r2SCAN run on Au3 La4 Rh1 (Pmm2) finished: volume = 27 Å³/atom
r2SCAN run on hexagonal Tb(OH)3 finished: volume = 9 Å³/atom [expt.: volume 8.86 Å³/atom (diffraction)]